Simulation summary

At the DFT-PBEsol level, Si2HfMo2N5 in R3m shows an electronic density of states near the Fermi level (within about 0.2 eV) of 0.340 states/eV per atom.
According to DFT-PBE, W2SO9 in P4/mmm has a cell volume per atom of 13 Å³/atom.
At the DFT (LDA) level, CuSbF2Cl2 in P4mm shows an electronic density of states near the Fermi level (within about 0.2 eV) of 0.116 states/eV per atom.
According to DFT-PBEsol, ordered Hf0.25Zr0.25Ti0.5O2 in Cmm2 (remark: without LO-TO splitting) has a highest-frequency Γ mode without LO–TO splitting of 788 1/cm.
At the PET-MAD-S 1.6+D3(BJ) (machine-learned potential) level, SnSi2N4 in Imma shows an elastic Debye temperature θD of 917.0 K.
At the DFT-PBE level, Ni2Hf3Si3 in Cmcm (biaxially strained by +2% in the (001) plane) shows a cell volume per atom of 16 Å³/atom. When unstrained Ni2Hf3Si3 (Cmcm) is measured, the volume is 15.35 Å³/atom (diffraction).
At the LAK level, InCuSn2 in Pmma (remark: doubtful: it includes the strain energy of another functional's geometry) shows a formation energy per atom of 0.3 eV/atom.
At the AM05 level, TiLaO2S in P4/mmm shows an electronic density of states near the Fermi level (within about 0.2 eV) of 0.367 states/eV per atom.
According to DFT-PBE, hexagonal VSi2 (under uniaxial strain of -1.5% in the [11-20] direction) has a ⟨ε⊥⟩ of 0.212 %.
At the PBE+U level, NiFeSiO4 in Pnma shows a cell volume per atom of 11 Å³/atom.
According to DFT-PBE, PdPtFeMn in Pmmm (remark: not the ground state) has a density ρ of 11.85 g/cm³, an average nearest-neighbor distance of 2.692 Å, a unit-cell edge length a of 3.650 Å, a unit-cell edge length b of 3.959 Å, a c of 3.997 Å and a mean distance d_avg of the 12 nearest atoms from the Pd site of 2.737 Å.
According to DFT-PBE, HfGe3Si2N8 in Pm (remark: doubtful) has a formation energy per atom of -0.6 eV/atom.
According to DFT-PBE, Ti in Im-3m has a cell volume per atom of 17 Å³/atom. When Ti (Im-3m) is measured, the volume is 17.68 Å³/atom (298 K, diffraction).
According to PET-OMat-S (machine-learned potential), Co2NiAg in P3m1 (+1% uniaxial strain along [0001]) has a cell volume per atom of 13 Å³/atom.
At the DFT (LDA) level, TaNbC2 in P-6m2 (remark: doubtful: it includes the strain energy of another functional's geometry) shows a formation energy per atom of -0.4 eV/atom.
At the HSE06@PBE level, ordered Ga0.75Al0.25N in Pm (-2.25% (001) biaxial strain, out-of-plane dimension fixed) shows a computed electronic band gap of 4.1 eV. Experimentally, Ga0.75Al0.25N (alloy) has an optical gap of 4.2 eV (film, nanostructure, 10 K, approximate absorption edge, waveguide layer in GaN quantum dot heterostructure, photoluminescence excitation).